Simulation summary

Formula	Symmetry	Functional	Result	measured
Ba$_6$SnNb$_4$O$_{18}$	R$\bar{3}$m	r2SCAN shifted to the HSE06 gap	refractive index at long wavelengths 2.09; electronic permittivity 4.38; refractive index at 589 nm 2.14; birefringence at long wavelengths 0.082; birefringence at 589 nm 0.090; Abbe number 31	-
Hf$_5$Rh$_4$Cu	P4/mmm	DFT-r2SCAN	resistivity times mean free path along worst axis 24.6 ×10⁻¹⁶ Ω m²	-
TeO$_2$	C2	DFT-HSE06	calculated least direct gap 4.35 eV; calculated band gap with spin-orbit coupling 4.22 eV; calculated least direct gap with spin-orbit coupling 4.29 eV	TeO2 (P41212): optical gap = 3.5 eV; TeO2 (alpha-TeO2 (paratellurite), P41212): smallest direct gap = 3.79 eV (powder, diffuse reflectance spectroscopy)
Ag$_3$Ni(PO$_4$)$_2$	C2/m	r2SCAN+U	magnetisation 0.073 T; spin polarisation at Fermi level 73 %	-
Rb$_2$Tl$_3$Br$_5$	C2/m	r2SCAN+rVV10	calculated least direct gap 2.93 eV; calculated band gap with spin-orbit coupling 2.64 eV	-
NaCaAcCl6	P-31c	r2SCAN+rVV10	quadrupole coupling size (Cl) 7.52 MHz; highest NQR line (Cl) 3.82 MHz	-
La$_3$Rh$_9$GeB$_2$	P$\bar{3}$m1	DFT-r2SCAN	field gradient Vzz (Ge) -1.13 ×10²¹ V/m²; field gradient's asymmetry (Ge) 0.00; quadrupole coupling size (Ge) 5.36 MHz; highest NQR line (Ge) 0.894 MHz; field gradient Vzz (B) 0.01 ×10²¹ V/m²	-
C14H10BrNO2	P-1	r2SCAN+rVV10	electrons per atom (filled shells, C 2p) 2.7; band centre from the valence band top (filled shells, C 2p) -4.93 eV; electrons per atom (filled shells, H 1s) 0.7; band centre from the valence band top (filled shells, H 1s) -5.69 eV; electrons per atom (filled shells, O 2p) 4.4; band centre from the valence band top (filled shells, O 2p) -4.55 eV	-
Bi$_3$SnSe$_6$	P2$_1$/m	r2SCAN+rVV10	electrons per atom (filled shells, Se 4p) 4.5; band centre from the Fermi level (filled shells, Se 4p) -2.40 eV	-
Na$_3$BiSiO$_4$(CO$_3$)	P2$_1$/m	DFT-r2SCAN	distance to the next valence band 0.00 eV	-
Hf4IrCu	Cmmm	DFT-r2SCAN	interband ε2 (0.5 eV) 70; interband ε2 (0.75 eV) 64; interband ε2 (1 eV) 43; interband ε2 (1.25 eV) 38; interband ε2 (1.5 eV) 28; interband ε2 (2 eV) 22	-
CaPt$_5$Si$_2$	Immm	DFT-r2SCAN	plasma frequency 4.25 eV; rms Fermi velocity 6.18 ×10⁵ m/s; resistivity times mean free path 17.6 ×10⁻¹⁶ Ω m²; lowest plasma frequency 3.31 eV; highest plasma frequency 5.68 eV; resistivity times mean free path along best axis 9.64 ×10⁻¹⁶ Ω m²	-